Simulation summary

At the r2SCAN level, Sr3PrMn2O8 in Amm2 shows a V/N of 13.1 A^3/atom.

At the HSE06 level, Hf2ZrN4 in Pnma shows a calculated band-gap energy of 0.60 eV.

According to HSE06, Na3HfTaSi3O12 in Cc, #9 has a high-frequency dielectric constant of 2.81, a lowest zone-centre optical mode frequency of 59 cm-1 and a highest zone-centre vibrational frequency including the LO shift of 1144 cm-1.

According to r2SCAN, Mn6SbO12 in R-3, #148 has a formation enthalpy of -1.91 eV atom⁻¹.

According to r2SCAN with independent particles and HSE06's gap, at long wavelengths, chalcopyrite lithium aluminum telluride has a Δn(ω→0) in the IPA of 0.015 and an index of refraction n(λ → ∞) at the independent-particle level of 2.39.

At the HSE06 with independent particles, at long wavelengths level, BaMnBiF in P4/nmm shows a Δn(ω→0) (IPA on HSE06 bands) of 0.221 and a static refractive index (HSE06, independent-particle approximation) of 2.77.

According to r2SCAN, the (010) surface of Nb3Rh7 in Cmmm has a work function φ of 4.78 eV.

According to Boltzmann equation in r2SCAN, scheelite-type CaMoO4 in I41/a has a relative coherence contribution to the lattice thermal conductivity at 300 K (BTE, r2SCAN) of 10.90 %, a ratio of κL in the most conductive direction to that in the least conductive at 300 K (Boltzmann transport, r²SCAN) of 1.09, a lowest directional κL at 300 K (r2SCAN, phonon BTE) of 3.29 W m-1 K-1, a r2SCAN average phonon linewidth-to-frequency ratio at 300 K of 2.4 % and a lattice thermal conductivity (κxx + κyy + κzz)/3 at 300 K in r2SCAN of 3.49 W m-1 K-1. In the lab, it shows a thermal conductivity of 3.97 W/(m K) (298 K).

At the r2SCAN level, YCuS2 in Pnma, #62 shows a V/N of 20.7 A^3/atom. Experiment gives it a volume of 21.06 Å³/atom (diffraction).

According to r2SCAN+D4, AuGeTe in Pmn21, #31 has an exfoliation energy of 19.3 meV/Å².

According to Boltzmann equation in r2SCAN, with W's mass set to 48, UWO5 in P2221, #17 (temperature: 300, mass of: W, mass: 48.0) (remark: without scattering by electrons or spins) has an average lattice thermal conductivity at 300 K (BTE, r2SCAN) with the atomic mass of one element changed of 8.37 W m-1 K-1, a largest eigenvalue of κ_lat (r2SCAN, phonon BTE, T = 300 K, one element's mass altered) of 10.25 W m-1 K-1, a κ_lat along the lowest-conductivity axis (T = 300 K, BTE, r²SCAN, mass of one atomic species changed) of 5.91 W m-1 K-1, a lattice thermal conductivity anisotropy κ_max/κ_min at 300 K with one element's mass changed (BTE, r2SCAN) of 1.73, a mean phonon thermal conductivity of the isotopically pure crystal at 300 K from the Boltzmann transport equation in r2SCAN, with the mass of one element altered of 8.39 W m-1 K-1 and an a-axis lattice thermal conductivity κ_lat at 300 K with mass substitution on one element (r2SCAN, phonon BTE) of 10.25 W m-1 K-1.

According to r2SCAN, V8Mo4Cr in C2/m has a magnetic moment per atom of 0.00 Bohr magnetons per atom.